## F4NaNi (space group No. 36)
DFT-r2SCAN results
calculated Eg: 0.00 eV

## AuC2Na (space group No. 123)
DFT-r2SCAN results
calculated Eg: 1.30 eV

## AgCsMnO3 (space group No. 11)
DFT-HSE06 results
calculated Eg: 3.08 eV

## ordered Mg0.4Hg0.2Zn0.4Se (space group No. 119)
DFT-HSE06 results
calculated Eg: 1.92 eV

## AgF3Fe (space group No. 63)
r²SCAN+U results
calculated Eg: 0.85 eV

## INbO2 (space group No. 62)
DFT-HSE06 results
calculated Eg: 1.67 eV

## Cl2Co (space group No. 64)
DFT-HSE06 results
calculated Eg: 4.16 eV
measured: Cl2Co (R-3m): optical gap 3.35 eV (single crystal, charge-transfer absorption edge)

## SrBeP4O12 (space group C2)
DFT-HSE06 results
calculated Eg: 7.17 eV

## LiRa2IO6 (space group Fm-3m)
DFT-r2SCAN results
calculated Eg: 2.88 eV

## Bi3Br2O4Tl (space group No. 123)
DFT-HSE06 results
calculated Eg: 2.10 eV

## RbLaO2 (space group R-3m)
DFT-HSE06 results
calculated Eg: 4.86 eV

## AsRuZr (space group No. 189)
r²SCAN+rVV10 results
calculated Eg: 0.00 eV
measured: band gap 0 eV (Fe2P type, a metal, no gap)